Computed values

Crystal, Symmetry, Case, Functional, Remark, ω_max(Γ) [1/cm], expt.
ZnHgSe2, P-4m2, -, Stillinger-Weber (force field), without LO-TO splitting, 310, -
NaSn₃, Pm-3m, "uniaxial strain ∥ [001]: +2.4%, transverse dimensions constant", MACE-MPA-0 (machine-learned potential), without LO-TO splitting, 148, -
CsBiO2, C2/c, -, GGA-PBE, without LO-TO splitting, 536, -
monoclinic Na₂CO₃, -, "uniaxial strain ∥ [001]: +3%, transverse dimensions constant", GGA-PBEsol, without LO-TO splitting, 1428, "Na2CO3 (C2/m): highest zone-centre phonon = 1425 cm⁻¹ (film, 80 K, infrared absorption)"